Computed values

* Zr3Pb2BaO9 in Amm2, No. 38: PBE electron band mass 0.75 m₀
* CoLi2Ge2O6 in Fdd2, No. 43: PBE+U atomic volume 12.7 Å³/atom
* titanium orthosilicate in Cmmm, No. 65, at 5 GPa: PBEsol directional harmonic mean hole mass ⟨1/mh*⟩⁻¹ 1.701 m₀
* ZrSn2PtSe8 in C2/m: HSE06 calculated minimum direct energy gap 0.729 eV
* β-quartz silica, +1.2% shear strain between [0001] and [11-20]: HSE06@PBE calculated VBM–CBM gap 7.45 eV [expt.: unstrained SiO2 (amorphous): band gap 8.9 eV (approximate)]
* Cu3Mg2CdP4 in P-42m: TPSS DOS within ~0.2 eV of EF 0.493 states/eV per atom
* SnSiC2 in P63mc: PET-OMat-S+D3(BJ) (machine-learned potential) bulk modulus B0 163 GPa
* AuCuSb in P4/nmm, No. 129: LDA mass density 10.97 g/cm³, mean distance to the closest neighbouring atom 2.642 Å, lattice parameter a 4.540 Å, cell length c 5.616 Å, mean distance d_avg of the 6 nearest atoms from the Cu site 2.655 Å
* MgCdZn4O6 in Cm: SevenNet-l3i5 (machine-learned potential) bulk modulus B0 120 GPa
* aluminum antimonide, -1.2% biaxial strain in the (111) plane: PBEsol (remark: without LO-TO splitting) top zone-centre optical mode 319 cm-1 [expt.: unstrained AlSb (F-43m): highest zone-centre phonon 319 cm⁻¹ (infrared reststrahlen reflectivity)]
* Al2AsSb in R3m: PET-MAD-S 1.6 (machine-learned potential) bulk modulus B0 58 GPa
* manganese in Im-3m, No. 229: MEAM (force field) bulk modulus B0 136 GPa [expt.: Mn (I-43m): bulk modulus 119 GPa (298 K)]
* LiBiO2 in P-6m2: PBE+D3(BJ) (remark: without LO-TO splitting) top zone-centre optical mode 362 cm-1
* ordered Ta5Ge1.5Si1.5 in Fmm2, No. 42, +0.8% uniaxial strain along [100]: PBEsol DOS within ~0.4 eV of EF 0.378 states/eV per atom
* MgHgZnTe3 in P3m1, -3% biaxial strain in the (0001) plane: PBE0@PBE calculated minimum direct energy gap 1.739 eV
* ScIn3O6 in R3, -2% uniaxial strain along [11-20]: MACE-MPA-0 (machine-learned potential) atomic volume 12.9 Å³/atom